Calculated properties

LiLaAg15Ga8Al7Se32 (P2) was studied in HSEsol, where its volume per atom equals 24.4 Å³/atom.
Within r²SCAN+rVV10, BC18OF15 (P-1, triclinic) is found to have a volume per atom of 11.6 Å³/atom. When BC18OF15 (P-1) is measured, the volume is 12.62 Å³/atom (173 K, diffraction).